Simulation summary

LDA run on rutile MgF2 (P42/mnm), neutral interstitial H atom (H_i), 24-atom supercell, F-rich conditions (remark: doubtful: it includes the strain energy of another functional's geometry) finished: defect formation enthalpy ΔHf = 2.77 eV
PBE run on ordered Zn0.75Cd0.25Te (P-43m) finished: mass per unit volume = 5.505 g/cm3, mean NN distance = 2.702 angstrom, lattice constant a = 6.274 angstrom, Cd–neighbour distance averaged over the 4 closest atoms = 2.818 angstrom, Zn–neighbour distance averaged over the 4 closest atoms = 2.685 angstrom
PBEsol run on CdZn2O3 (P63mc), S dopant on an O site (S_O) (next to 4 Zn), sublattice concentration 1/18 finished: lattice constant a = 3.360 angstrom, c = 16.65 angstrom, average distance from the dopant site to its 4 nearest neighbors = 2.277 angstrom, relative change in volume per atom = 2.751 %
r²SCAN run on W, Nb substitutional (Nb_W), 3.12% Nb-doped finished: density of states within about 0.4 eV of the Fermi energy = 0.396 states/eV per atom
RPBE+D3 run on BiSbSeTe2 (R3m), atomically thin sheet, 2 monolayers finished: energy of cleavage = 0.33 J/m2
LDA run on Pb5S4Se (Immm), (010) surface, 5.9 Å film finished: theoretical direct band gap = 1.304 eV
PBEsol run on Ge3Si3N8 (Pm), Sn substituting for Si (site 2 of 3), 1 in 6 finished: lattice constant a = 7.919 angstrom, lattice parameter b = 3.039 angstrom, c = 7.965 angstrom, average distance from the dopant site to its 4 nearest neighbors = 1.982 angstrom, relative change in volume per atom = 3.890 %
HSEsol run on VSnS4, atomically thin sheet finished: theoretical electronic band gap = 0.00 eV
PET-MAD-S 1.6 (machine-learned potential) run on In4Al2As5N (Cm) finished: modulus of rigidity (Hill average) = 30.48 GPa, modulus of elasticity (Hill average) = 79.30 GPa, maximum phonon frequency at Γ (simulation cell) = 647.4 1/cm, alloy formation enthalpy from the Cmc21 parent compounds In2AlN3 and In2AlAs3 = 71.56 meV/atom, VRH Poisson's ratio = 0.301, speed of sound (longitudinal, polycrystalline) = 4.524 km s⁻¹
PBE run on bcc Fe (111) (Im-3m), film thickness 9.8 Å finished: work function Φ = 3.94 eV; vs experiment: work function = 4.81 eV (bcc, single crystal, (111) face, photoemission)
rev-vdW-DF2 run on NiClI (R3m) finished: V/N = 24.0 Å³ per atom
PBEsol run on ZrWC2 (R-3m) finished: lattice constant a = 3.169 angstrom, c = 15.57 angstrom
PBEsol run on Ta2C, film, in (10-10) orientation,, approx. thickness 8 Å, Ti instead of the outermost Ta (remark: doubtful: differences from other cells or methods may come from unequal k-meshes, smearings or other settings) finished: largest local magnetic moment (spin contribution) = 0.318 μ_B
HSE06@PBE run on Sb2Te3 (Pnma), atomically thin sheet, 1-layer finished: theoretical direct band gap = 1.212 eV
optB88-vdW run on AgNiAl (110) (I4mm), film thickness 8.5 Å finished: work function Φ = 4.65 eV
r2SCAN+rVV10 run on CaAgP (P-62m) finished: V/N = 19.7 Å³ per atom; vs experiment: volume = 19.93 Å³/atom (diffraction)
PET-OMat-S (machine-learned potential) run on TiVGeSi3 (C222) finished: B0 = 150 GPa
LDA run on antifluorite Rb2S, I dopant on a S site (I_S), 12.5% I-doped (remark: doubtful) finished: net magnetic moment of the simulation cell (spin only) = 0.006 μ_B, largest local magnetic moment (spin contribution) = 0.000 μ_B
PBE run on Rb3Bi (P63/mmc) finished: theoretical electronic band gap = 0.00 eV
PBE run on ordered Sn0.5Ge0.5O2 (P-421m) finished: theoretical electronic band gap = 1.04 eV
PBEsol run on Au4SnBi (R3), Pb dopant on a Bi site (Pb_Bi), sublattice concentration 1/4 finished: density of states within about 0.4 eV of the Fermi energy = 0.336 states/eV per atom
LDA run on ordered Cd0.25Zn0.75O (Pm), Cu dopant on a Cd site (Cu_Cd), sublattice concentration 1/4 finished: theoretical highest occupied to lowest unoccupied eigenvalue gap = 0.000 eV
PBE run on HfSe2, atomically thin sheet finished: valence band maximum below the vacuum level = 5.57 eV
PBEsol run on RuIr (P-6m2), (11-20) surface, 5.4 Å film finished: density of states within about 0.2 eV of the Fermi energy = 1.578 states/eV per atom
PBEsol run on HfSn5C6 (P31m) (remark: doubtful: the cell and its end members may not have kept one structure) finished: alloy formation enthalpy from the P63mc parent compounds SnC and HfC = 102.0 meV/atom
LDA (VWN) run on Mo (110), film thickness 6.7 Å (remark: doubtful: it includes the strain energy of another functional's geometry) finished: surface energy = 3.36 J/m2; vs experiment: Mo (Im-3m): mean surface energy = 1.96 J/m² (solid-vapor, at the melting point)
PET-OMat-S (machine-learned potential) run on ordered ZnS0.8Se0.2 (R3m) (remark: without LO-TO splitting) finished: highest Γ-point phonon frequency = 325 1/cm
PET-MAD-S 1.6 (machine-learned potential) run on Ga2AlP3 (P3m1), neutral P on the Al site (P_Al), 54-atom cell, μi = μi(pure element) finished: defect formation enthalpy ΔHf = 2.76 eV
PBEsol run on In4Ga2P3As3 (P3m1) finished: theoretical highest occupied to lowest unoccupied eigenvalue gap = 0.000 eV
HSE06@PBE run on Al2PAs (P3m1), (11-20) surface, 7.9 Å film finished: electron affinity χ = 3.63 eV
PBE run on BeZnS2 (P3m1), Cl dopant on a S site (Cl_S) (next to 3 Be and 1 Zn), (0001)-oriented, in-plane biaxial strain of -3%, 1 of 18 sites doped finished: substitution energy = 2.41 eV
r²SCAN run on SnGeSiN4 (P21/m), Ce substituting for Sn, 1 in 4 finished: lattice constant a = 8.189 angstrom, lattice parameter b = 3.116 angstrom, c = 8.213 angstrom, average distance from the dopant site to its 4 nearest neighbors = 2.172 angstrom, relative change in volume per atom = 2.271 %